Computed values

- Ti2Co, thin film exposing the (001) face, ~10 Å thick ({100} of the parent cubic lattice), outermost Ti replaced by Nb: PBEsol+DMFT computed band-gap energy 0.0 eV
- monoclinic Rb4IrO4 (010) (C2/m), t_film = 12.9 Å: DFT-HSE06 (remark: doubtful: two programs disagree under PBEsol) computed band-gap energy 1.7 eV
- W2Ti3V3Si8 (Pmm2), Mo substituting for W (next to 6 Si, 2 Ti and 4 W), 1 in 4: DFT-PBEsol DOS within ~0.4 eV of EF 0.580 states/eV per atom
- tetragonal Ti2Ni (I4/mcm), neutral nickel-on-titanium antisite, calculated in a cell of 24 atoms: DFT-r2SCAN average displacement of first-nearest-neighbor atoms away from the defect site -0.033 angstrom, maximum change in position of a host atom 0.204 angstrom
- monoclinic FePd8CuNi (Cm): DFT-HSE06 DOS within ~0.4 eV of EF 0.388 states/eV per atom, spin polarisation of the electronic states near the Fermi level -47.16 %, maximum local spin moment 3.866 Bohr magnetons
- orthorhombic FeAg5PdCu2 (Fmm2): MACE-MPA-0 (machine-learned potential) isotropic shear modulus μ (Hill approximation) 34.83 GPa, E_Hill 93.76 GPa, highest zone-center phonon frequency of the computed cell 196.8 1/cm, energy of mixing ΔE_mix (reference states: FePd6Cu2 and FeAg6Cu2, both in space group Fmmm) -19.81 meV atom⁻¹, Poisson's ratio (Hill) 0.346, aggregate compressional wave velocity VP 3.917 km s⁻¹
- famatinite-type Cu3AsSe4, substitutional phosphorus on the selenium site, 1 in every 16 substituted: HSE12s DOS within ~0.4 eV of EF 0.189 states/eV per atom
- tetragonal disilicon carbide (I41/amd), substitutional nitrogen on the carbon site, 1 in every 10 substituted: DFT-r2SCAN DOS within ~0.4 eV of EF 0.150 states/eV per atom
- triclinic BaAg2SiSTe3 (P1), neutral sulfur-on-silicon antisite, 32-atom supercell, referenced to the pure elements: DFT (LDA) (remark: doubtful: it includes the strain energy of another functional's geometry) defect formation enthalpy ΔHf 1.8 eV
- monoclinic LaZn3In (C2/m), substitutional magnesium on the zinc site (4-fold site), 1 in every 18 substituted: DFT-r2SCAN DOS within ~0.4 eV of EF 0.431 states/eV per atom
- monoclinic In2AlGa3P4As2 (C2): DFT-HSE06 computed band-gap energy 1.7 eV
- tetragonal manganese aluminum (P4/mmm), substitutional scandium on the manganese site, 1 in every 16 substituted: MACE-MPA-0 (machine-learned potential) substitution energy E_sub 0.6 eV
- monoclinic La3Pt4Zn3Cd (Cm): vdW-DF-cx computed band-gap energy 0.0 eV
- SrMgPd2Ga (I-4m2), neutral Pd vacancy, 25-atom cell: DFT (LDA) DOS within ~0.4 eV of EF 0.466 states/eV per atom
- CdInSbSe, thin film exposing the (11-20) face, roughly 9 angstroms thick, using the ordered phase's crystallographic axes, outermost antimony atoms replaced by phosphorus: HISS+SOC computed band-gap energy 1.9 eV
- rhombohedral cobalt monoselenide (R-3m), ultrathin sheet, 1-layer slab: MACE-MPA-0 (machine-learned potential) (remark: doubtful: it includes the strain energy of another functional's geometry) ΔHf -0.2 eV/atom
- orthorhombic elemental phosphorus (Amm2), neutral single vacancy (site 3 of 4), calculated in a cell of 24 atoms: HSE12 (remark: doubtful) computed largest Eg near the Fermi energy 0.785 eV [experiment: undoped P (black phosphorus (orthorhombic), Cmce): band gap = 0.33 eV (4.4 K, scanning tunneling spectroscopy)]
- tetragonal Sc2ZrZn (P4/mmm), neutral scandium-on-zirconium antisite, 32-atom supercell, referenced to the pure elements: DFT-HSE06 (remark: doubtful: it includes the strain energy of another functional's geometry) defect formation enthalpy ΔHf 0.1 eV
- cubic copper trifluoride (Im-3), neutral copper self-interstitial, calculated in a cell of 32 atoms: r2SCAN+D4 DOS within ~0.4 eV of EF 0.442 states/eV per atom
- trigonal Mn6BGe2 (P31m), neutral manganese-on-germanium antisite, calculated in a cell of 27 atoms: DFT-r2SCAN DOS within ~0.4 eV of EF 0.558 states/eV per atom, spin polarisation of the electronic states near the Fermi level -30.14 %, total spin magnetic moment of the cell 60.9 Bohr magnetons, maximum local spin moment 3.775 Bohr magnetons
- tetragonal LaRuIn5 (P4/mmm), neutral ruthenium self-interstitial, calculated in a cell of 28 atoms: vdW-DF3-opt2 DOS within ~0.4 eV of EF 0.511 states/eV per atom
- orthorhombic InAlPAs (I212121), substitutional tin on the aluminum site, 1 in every 8 substituted: r2SCAN+D3(BJ)-ATM substitution energy E_sub 2.2 eV
- KMg2Cd2As3 (R-3m), (11-20) surface, 6.6 Å film: DFT-PBEsol surface energy σ 0.6 J m⁻²
- Sb3Te2Se2 (C2/m): optB86b-vdW (remark: doubtful: it includes the strain energy of another functional's geometry) ΔHf -0.1 eV/atom
- tetragonal strontium hydride fluoride (100) (P4/nmm), t_film = 14.3 Å: LAK electron affinity 0.7 eV
- tetragonal CaPd12Sn3 (P4/mmm), substitutional lead on the tin site (site 2 of 2), 1 in every 6 substituted: MS-PBEl (remark: doubtful: it includes the strain energy of another functional's geometry) substitution energy E_sub 1.1 eV
- rhombohedral V3N2 (R-3c), neutral nitrogen self-interstitial, calculated in a cell of 40 atoms: vdW-DF-C09 DOS within ~0.4 eV of EF 0.709 states/eV per atom
- monoclinic tellurium(VI) oxide (C2/m), ultrathin sheet, 2-layer-thick film: optB88-vdW IP 9.4 eV
- hexagonal TiMoAlC (11-20) (P63mc), t_film = 6.0 Å: DFT-HSE06 DOS within ~0.2 eV of EF 0.307 states/eV per atom
- rhombohedral Cs4RbCuSb2 (10-10) (R-3m), t_film = 9.1 Å: DFT-PBEsol vacuum work function 1.6 eV
- cubic Pt4Se3S (Pm-3m): BEEF-vdW θD^el 205.5 K
- monoclinic Hf4Zr2CN5 (C2/m), neutral missing nitrogen atom (site 3 of 3), calculated in a cell of 36 atoms: DFT-HSE06 DOS within ~0.4 eV of EF 0.247 states/eV per atom